{"formula": "Sc5InYN7", "sg": "R3m", "xc": "r²SCAN", "calculated minimum direct band gap [eV]": 1.491}
{"formula": "CaMgRb2I6", "sg": "Pm", "xc": "HISS", "calculated minimum direct band gap [eV]": 4.365}
{"formula": "antiperovskite Mg3NAs", "sg": "Pm-3m", "xc": "GGA-PBEsol", "calculated minimum direct band gap [eV]": 1.451}
{"formula": "orthorhombic Ga4AsSb3", "sg": "Amm2, orthorhombic", "xc": "HSE06", "calculated minimum direct band gap [eV]": 0.214, "expt.": "GaAs0.25Sb0.75 (alloy, F-43m): band gap = 0.68 eV (polycrystal, 300 K, optical)"}
{"formula": "RbInC2O6", "sg": "R-3", "xc": "DD-r²SCANH", "calculated minimum direct band gap [eV]": 8.524}
{"formula": "trigonal Cd5SnS5Te", "sg": "P3m1, trigonal", "case": "using the Pb5SnS5Te cell parameters", "xc": "HSE06", "calculated minimum direct band gap [eV]": 1.609}
{"formula": "Ca2NI", "sg": "P63/mmc", "xc": "GGA-PBEsol", "calculated minimum direct band gap [eV]": 2.392}
{"formula": "rhombohedral Cd2HfSnO6", "sg": "R3, rhombohedral", "case": "(0001)-plane biaxial strain: +3%, cell clamped out of plane", "xc": "GLLB-SC", "calculated minimum direct band gap [eV]": 3.522}
{"formula": "trigonal CdZn4Te5", "sg": "P3m1, trigonal", "case": "-2% biaxial strain parallel to (0001)", "xc": "HSE06", "calculated minimum direct band gap [eV]": 1.789}
{"formula": "tetragonal CdO", "sg": "I4/m, tetragonal", "xc": "DD-r²SCANH", "calculated minimum direct band gap [eV]": 2.191, "expt.": "CdO (Fm-3m): smallest direct gap = 2.29 eV (polycrystal, optical, degenerate n-type, annealed at 1000 C, Burstein shifted, photocurrent spectroscopy)"}
{"formula": "monoclinic K6H4IBr", "sg": "C2/m, monoclinic", "xc": "DD-r²SCANH", "calculated minimum direct band gap [eV]": 6.459}
{"formula": "monoclinic Ba4Y3LuO10", "sg": "Cm, monoclinic", "xc": "r²SCAN+SOC", "calculated minimum direct band gap [eV]": 3.127}
{"formula": "tetragonal Y2O2Te", "sg": "I4/mmm, tetragonal", "case": "-0.8% [100] uniaxial strain", "xc": "GGA-PBEsol", "calculated minimum direct band gap [eV]": 2.180}
{"formula": "monoclinic Cu2CdSiS2Te2", "sg": "C2, monoclinic", "case": "uniaxial ε_[001] = +2%, ε⊥ = 0", "xc": "r²SCAN+D3(BJ)-ATM", "calculated minimum direct band gap [eV]": 0.933}
{"formula": "In3GaP4", "sg": "P-4m2", "xc": "evGW@r²SCAN", "calculated minimum direct band gap [eV]": 1.690, "expt.": "In0.75Ga0.25P (P63mc): band gap = 1.6 eV (nanostructure, 10 K, photoluminescence assigned to band-to-band emission)"}
{"formula": "tetragonal CuY3N2S2", "sg": "P-4m2, tetragonal", "xc": "optB88-vdW", "calculated minimum direct band gap [eV]": 0.945}
{"formula": "tetragonal CHN", "sg": "I4mm", "case": "at 3 GPa", "xc": "DD-RSH-CAM", "calculated minimum direct band gap [eV]": 10.48}
{"formula": "CsKSeS", "sg": "P3m1", "xc": "HSE06", "calculated minimum direct band gap [eV]": 2.369}
{"formula": "tetragonal NaLiAg2HfS4", "sg": "P-42m, tetragonal", "case": "(001)-plane biaxial strain: +2%, cell clamped out of plane", "xc": "DSH", "calculated minimum direct band gap [eV]": 4.807}
{"formula": "Ga2O3", "sg": "R-3", "case": "at 3 GPa", "xc": "LDA", "calculated minimum direct band gap [eV]": 3.167, "expt.": "Ga2O3 (β, monoclinic, C2/m) at ambient pressure: smallest direct gap = 4.76 eV"}
{"formula": "β-CuGaO2", "xc": "B1WC", "calculated minimum direct band gap [eV]": 1.243, "expt.": "optical gap = 1.47 eV (at an unstated temperature, by diffuse reflectance, on a powder)"}
{"formula": "cubic SrPdF6", "sg": "Fm-3m, cubic", "case": "+1% biaxial strain parallel to (001)", "xc": "HSE06", "calculated minimum direct band gap [eV]": 4.500, "elastic strain energy [meV atom⁻¹]": 0.602, "mean in-plane normal stress in the tension-positive convention [GPa]": 1.258}
{"formula": "trigonal Cd4Zn4S7Se", "sg": "P3m1, trigonal", "xc": "HSE06", "calculated minimum direct band gap [eV]": 1.752}
{"formula": "tetragonal LaOBr", "sg": "P4/nmm, tetragonal", "xc": "DSH", "calculated minimum direct band gap [eV]": 6.354, "expt.": "band gap = 5.35 eV (powder, diffuse reflectance)"}
{"formula": "tetragonal CsKH2I4", "sg": "I422, tetragonal", "case": "under an applied pressure of 2 GPa", "xc": "HSE06", "calculated minimum direct band gap [eV]": 4.726}
{"formula": "SrZrP2O8", "sg": "C2/m", "xc": "r²SCAN", "calculated minimum direct band gap [eV]": 4.710}
{"formula": "cubic antiperovskite Ca3GeO", "sg": "Pm-3m, cubic", "case": "under an applied pressure of 4 GPa", "xc": "HSE06", "calculated minimum direct band gap [eV]": 0.445, "expt.": "Ca3GeO (Imma) at ambient pressure: band gap = 0.8 eV (powder, diffuse reflectance)"}
{"formula": "trigonal NaRbZnS2", "sg": "P3m1, trigonal", "xc": "r²SCAN0", "calculated minimum direct band gap [eV]": 3.003}
{"formula": "rhombohedral Zn8S6SeTe", "sg": "R3m, rhombohedral", "xc": "HSE06", "calculated minimum direct band gap [eV]": 1.112}
{"formula": "monoclinic CdSbP", "sg": "C2, monoclinic", "case": "+0.5% [100] uniaxial strain", "xc": "GGA-PBEsol", "remark": "doubtful: the gap is so narrow that the bands may be crossed or inverted", "calculated minimum direct band gap [eV]": 0.714}
{"formula": "HgZn2In2O6", "sg": "R3m", "xc": "r²SCANh", "calculated minimum direct band gap [eV]": 1.067}
{"formula": "rhombohedral ZnSc2HfO6", "sg": "R-3, rhombohedral", "xc": "QSGW", "calculated minimum direct band gap [eV]": 7.481}